Calculated properties

In the lab, TiCu (P4/nmm) shows a volume of 14.22 Å³/atom (diffraction). With PET-OMAD-S (machine-learned potential), we obtain for gamma-TiCu [P4/nmm] a volume of 13.8 Å³/atom.